Calculated properties

crystal & space group & system & experimental value & theory & remark & result \\
\hline
LaCu$_2$PS$_2$ & I4/mmm, No. 139 & - & - & MACE-MPA-0 (machine-learned potential) & without LO-TO splitting & maximum zone-center phonon frequency (no LO-TO splitting) 243 cm⁻¹ \\
Zr4CN3 & Pm-3m & -4.5% biaxial strain in the (001) plane, other dimensions held & - & rSCAN & - & near-Fermi-level density of states (DOS, window half-width ≈ 0.2 eV) 0.251 states/eV per atom \\
RuCuAl4 & I422 & +1% uniaxial strain along [110], other dimensions held & - & SevenNet-l3i5 (machine-learned potential) & - & strain energy 0.771 meV/atom; σ (uniaxial, tension positive) 1.581 GPa \\
ordered AlAs$_{0.5}$Sb$_{0.5}$ & P$\bar{4}$m2, No. 115 & - & - & LDA & without LO-TO splitting & maximum zone-center phonon frequency (no LO-TO splitting) 366 cm⁻¹ \\
Y$_3$Sc$_4$InN$_8$ & Pm, No. 6 & at p = 6 GPa & - & PBE & - & longest center-to-vertex distance in the Sc coordination polyhedron 2.402 Å; relative volume change -3.208 % \\
Si$_{11}$C & Pm, No. 6 & biaxial ε$_∥$ = +0.5%, (001) plane & - & r²SCAN & - & near-Fermi-level density of states (DOS, window half-width ≈ 0.4 eV) 0.043 states/eV per atom; strain energy 0.634 meV/atom; mean biaxial stress (tension positive) 1.147 GPa \\
spinel CdAl$_2$O$_4$ & - & - & - & PBE+D3(BJ) & doubtful & hole conductivity effective mass (directional harmonic mean) 0.727 m_e \\
GeSb2S4 & R3m & - & - & r2SCAN+rVV10 & doubtful: it includes the strain energy of another functional's geometry & E$_{form}$ -0.3 eV per atom \\
wurtzite AlAs & P6$_3$mc, No. 186 & - & AlAs (F-43m): volume = 22.67 Å³/atom (diffraction) & RPBE+D3 & - & average volume per atom 23 Å^3/atom \\
MoN$_2$ & P6$_3$/mmc, No. 194 & - & - & revPBE & - & calculated E$_{gap}$ 1.1 eV \\
Ba$_2$CuCo$_2$O$_5$ & Immm, No. 71 & - & - & PBE+U & - & lattice parameter a 3.632 Å; b-axis lattice constant 4.270 Å; c-axis lattice parameter 18.32 Å \\
TiSi$_2$O$_6$ & C2, No. 5 & -2.4% biaxial strain parallel to (001), zero out-of-plane strain & - & SCAN & - & calculated E$_{gap}$ 4.8 eV \\
ordered SnS$_{0.5}$Se$_{0.5}$ & Pmm2, No. 25 & uniaxial strain ∥ [010]: -1.5% & - & PBEsol & without LO-TO splitting & maximum zone-center phonon frequency (no LO-TO splitting) 107 cm⁻¹ \\
TaTiSi$_2$ & R$\bar{3}$m, No. 166 & - & - & MACE-MPA-0 (machine-learned potential) & - & E$_{form}$ -0.3 eV per atom \\
Sr2RuNbO6 & I4/m & - & - & PBEsol+D3(BJ)-ATM & - & average volume per atom 12 Å^3/atom \\
In5GaAs6 & Cm & - & - & PBE & - & lattice parameter a 7.485 Å; b-axis lattice constant 12.97 Å; c-axis lattice parameter 7.488 Å; crystal density 5.298 g/cm^3; mean NN distance 2.599 Å; lattice angle β of the conventional cell 109.4 degrees \\
ordered Ge$_{0.5}$Si$_{0.5}$O$_2$ & P2$_1$, No. 4 & - & - & r²SCAN & - & electron effective mass m* 0.53 m_e \\
ordered In$_{0.5}$Ga$_{0.5}$S$_{0.5}$Se$_{0.5}$ & R3m, No. 160 & - & - & PBE+D3(BJ) & without LO-TO splitting & maximum zone-center phonon frequency (no LO-TO splitting) 293 cm⁻¹ \\
RhNi$_3$Al$_4$ & P4/mmm, No. 123 & - & - & optB88-vdW & - & E$_{form}$ -0.8 eV per atom \\
Ga$_3$PAs$_2$ & Imm2, No. 44 & - & - & r2SCAN+D3(BJ) & - & calculated E$_{gap}$ 1.5 eV \\
Y$_2$GeSiO$_7$ & Pm, No. 6 & biaxial ε$_∥$ = +1%, (001) plane & - & MACE-MPA-0 (machine-learned potential) & - & strain energy 1.665 meV/atom; mean biaxial stress (tension positive) 1.900 GPa \\
TlI-type SnS & - & - & SnS (orthorhombic, Pnma): electron mass = 0.45 m_e (density-of-states) & LDA & doubtful: the gap is so narrow that the bands may be inverted & electron effective mass m* 0.20 m_e \\
ordered Sn$_{0.5}$Si$_{0.5}$O$_2$ & C222$_1$, No. 20 & uniaxial strain ∥ [100]: +0.8% & - & PBE & - & longest center-to-vertex distance in the Si coordination polyhedron 1.643 Å; average Poisson strain -0.182 % \\
HgZn$_2$SeTe$_2$ & P3m1, No. 156 & biaxial ε$_∥$ = -2.4%, (0001) plane & - & PBE+D3 & - & average volume per atom 28 Å^3/atom \\